First-principles data

According to N12, Ba-site Y in BaCa$_2$Mg (#12) (1 in every 8 substituted) (remark: doubtful: it includes the strain energy of another functional's geometry) has a substitution energy of 0.35 eV.
At the SevenNet-0 (machine-learned potential) level, LiNbO3-type ZnSnO3 (R3c) shows an energy of formation of -1.56 eV/atom.
At the r²SCAN+rVV10 level, a neutral S vacancy defect in lutetium oxysulphide (#164) (cell size N$_{atoms}$ = 30) shows a theoretical widest gap near the Fermi level of 1.559 eV and a theoretical gap between filled and empty levels of 1.064 eV. Experiment gives Lu2O2S (P-3m1) an optical gap of 4.48 eV (at an unstated temperature, by diffuse reflectance, on a powder).
According to HSE06, the LaAg$_2$Al$_2$(100) surface (#129) (t$_{film}$ = 11.0 Å) (remark: doubtful: it includes the strain energy of another functional's geometry) has a surface energy of 1.16 J/m2.
According to PET-OMat-S (machine-learned potential), Ca$_4$Mn$_5$CuNi$_2$As$_8$ (#42) has a shear modulus (Hill average) of 17.03 GPa, a Young's modulus (Hill average) of 47.23 GPa, a highest zone-centre vibration of the computed cell of 290.4 cm⁻¹, an energy of mixing from Ca2Cu3NiAs4 and Ca2Mn3NiAs4 in the P-4m2 structure of -10.48 meV/atom, a Poisson's ratio (Hill average) of 0.387 and a longitudinal speed of sound in a polycrystal of 4.034 km/s.
At the MS1 level, a neutral Y vacancy defect in YAg$_5$ (#216) (Ag-rich case, periodic cell with 24 atoms) (remark: doubtful: it includes the strain energy of another functional's geometry) shows a defect formation energy of 1.80 eV.
At the optB88-vdW level, ZrTi$_3$Pd$_{12}$ (#164) shows a density of states within about 0.4 eV of the Fermi level of 0.530 states/eV per atom.
At the AM05 level, Cd$_2$MnSbO$_6$ (#12) (remark: not the ground state) shows a largest spin moment on one atom of 3.606 μB.
According to r²SCAN+D3(BJ), Se-site I in Ba$_2$Zn$_2$O$_2$SeTe (#156) (1 in every 4 substituted) (remark: doubtful: the moment doesn't fit the electron count, so bands are partly filled on this k-mesh) has a net spin moment of the cell of 0.778 μB and a largest spin moment on one atom of 0.052 μB.
According to PBEsol, the (11-20) surface of EuAuAs (P63/mmc) (4.4 Å film) has a work function of 3.71 eV.
At the PBEsol level, Li$_4$Cd$_2$Si$_2$SeS$_5$Te$_2$ (#1) shows a density of 3.686 g/cm³, a mean distance to the nearest neighbour of 2.310 Å, a lattice constant a of 6.849 Å, a lattice constant b of 7.078 Å, a lattice constant c of 7.895 Å and a mean distance from Se to its 4 nearest neighbours of 2.499 Å.
According to DD-PBE0, Cu substituting for Co in Ba2CoSi2O7 (P-421m) (1 in 4) has a theoretical gap between filled and empty levels of 4.117 eV, a net spin moment of the cell of 10 μB and a largest spin moment on one atom of 2.644 μB.
At the HSE06 level, Rh substituting for Co (16-fold site) in HfCo5 (F-43m) (1 in 20) (remark: doubtful: the cells may be in different spin or electronic states, so their differences needn't come from the stated change) shows a density of states within about 0.4 eV of the Fermi level of 0.453 states/eV per atom, a spin polarisation near the Fermi level of -26.46 %, a net spin moment of the cell of 33.57 μB and a largest spin moment on one atom of 2.044 μB.
At the r²SCAN+D3(BJ)-ATM level, an ultrathin sheet of InAlS$_3$ (#12) (1-layer slab) shows a cleavage energy of 0.24 J/m2.
At the SCAN+rVV10 level, As-site Te (next to 3 Sb) in BiSbAs$_2$ (#160) (1 in every 14 substituted) shows a density of states within about 0.4 eV of the Fermi level of 0.275 states/eV per atom.
At the r2SCAN level, Cd-site Cu (site 2 of 2) in CdZnO$_2$ (#8) (x_Cu = 12.5%) shows a theoretical gap between filled and empty levels of 0.059 eV.